First-principles data

FeCoB (space group Ima2) (-1.6% biaxial strain in the (001) plane) was studied in GGA-PBEsol, where its total magnetic moment per atom equals 0.94 μB per atom.
TiMo2NbCo8 (space group P3m1) was studied in GGA-PBEsol (remark: doubtful), where its total magnetic moment per atom equals 0.09 μB per atom.
CoCu2 (space group C2/m) was studied in GGA-PBEsol, where its total magnetic moment per atom equals 0.55 μB per atom.
Within GGA-PBE, NiPtCo2Fe2 (space group P4/mmm) is found to have a total magnetic moment per atom of 1.72 μB per atom.
Within DFT-LDA, vanadium(II) iodide (VI2) (space group P-3m1) is found to have a total magnetic moment per atom of 1.00 μB per atom.
Within GGA-PBEsol, SnRuBa2O6 (space group P4/mmm) (remark: doubtful) is found to have a total magnetic moment per atom of 0.03 μB per atom.
Sn8CrY2 (space group P4/mmm) was studied in GGA-PBE, where its total magnetic moment per atom equals 0.00 μB per atom.
Within GGA-PBE, RuCo (space group P-3m1) (on the lattice of RuRh) is found to have a total magnetic moment per atom of 0.82 μB per atom.
TiAu2 (space group I4/mmm) (-0.8% biaxial strain in the (001) plane) was studied in GGA-PBEsol, where its total magnetic moment per atom equals 0.10 μB per atom.
Within LDA+SOC, DyTh (space group Pm-3m) (remark: not the ground state) is found to have a total magnetic moment per atom of 2.20 μB per atom.
Pd9Pt2Mn (space group P-3m1) (on the lattice of MnPt2Ni9) was studied in GGA-PBEsol, where its total magnetic moment per atom equals 0.34 μB per atom.
K2NiO2 (space group I4/mmm) (-3% biaxial strain in the (001) plane) was studied in PBE+U, where its total magnetic moment per atom equals 0.40 μB per atom.
Within GGA-PBEsol, GaMo4Se8 (space group F-43m) is found to have a total magnetic moment per atom of 0.07 μB per atom.
elemental iron (Fe) (space group Im-3m) (+0.8% biaxial strain in the (001) plane) was studied in r²SCAN, where its total magnetic moment per atom equals 2.46 μB per atom. Experimentally, unstrained Fe (bcc, Im-3m) has a saturation moment per atom of 2.2 μB.
Within GGA-PBE, Fe2Hf (space group Fd-3m) is found to have a total magnetic moment per atom of 1.00 μB per atom. In experiments on Fe2Hf (Fd-3m), the saturation moment per atom is 1.12 μB (4.2 K, saturation magnetization).
Fe3Pd5 (space group Pm) was studied in GGA-PBEsol, where its total magnetic moment per atom equals 1.28 μB per atom.
Within GGA-PBEsol, Heusler Co2FeGe is found to have a total magnetic moment per atom of 1.34 μB per atom. In experiments on it, the saturation moment per atom is 1.498 μB (polycrystal, saturation magnetization).
Within r²SCAN, rhodochrosite (MnCO3) (space group R-3c) (-1.5% biaxial strain in the (10-10) plane) is found to have a total magnetic moment per atom of 0.00 μB per atom.
AlRuLa2O6 (space group R-3) (-1% uniaxial strain along [0001]) was studied in GGA-PBE, where its total magnetic moment per atom equals 0.10 μB per atom.
Within rVV10, Ge2V2Te5 (space group P-3m1) (+1.5% shear strain between [1-100] and [11-20]) is found to have a total magnetic moment per atom of 0.45 μB per atom.
V2AsO5 (space group I4_1/amd) was studied in PBE+U, where its total magnetic moment per atom equals 0.62 μB per atom.
CuNi2Co (space group R3m) (+1.2% uniaxial strain along [11-20]) was studied in GGA-PBEsol, where its total magnetic moment per atom equals 0.70 μB per atom.
Within GGA-PBE, nickelous iodide (NiI2) (space group C2/m) (-1.6% uniaxial strain along [100]) is found to have a total magnetic moment per atom of 0.00 μB per atom.
CrMnLu2C4 (space group Pmmn) was studied in GGA-PBE, where its total magnetic moment per atom equals 0.00 μB per atom.
Within GGA-PBEsol, Ni3CoO4 (space group P2/m) (+1.5% uniaxial strain along [100], other dimensions held) is found to have a total magnetic moment per atom of 0.12 μB per atom.
Within DFT-LDA, AlFe3H (space group Pm-3m) (-2.4% uniaxial strain along [110]) is found to have a total magnetic moment per atom of 1.17 μB per atom.
Co2CO (space group P-6m2) was studied in HSE, where its total magnetic moment per atom equals 0.55 μB per atom.
Ni3Mn9O16 (space group C2) was studied in PBE+U, where its total magnetic moment per atom equals 0.11 μB per atom.
Within DFT-LDA, MnFeCo6 (space group P4/mmm) is found to have a total magnetic moment per atom of 0.66 μB per atom.
Within revPBE, vanadium(IV) oxide (VO2) (space group I4_1/amd) is found to have a total magnetic moment per atom of 0.33 μB per atom.
Within r²SCAN, Cr2LaSr2O7 (space group I4mm) is found to have a total magnetic moment per atom of 0.42 μB per atom.
Mn2STe (space group R-3m) was studied in GGA-PBEsol, where its total magnetic moment per atom equals 0.00 μB per atom.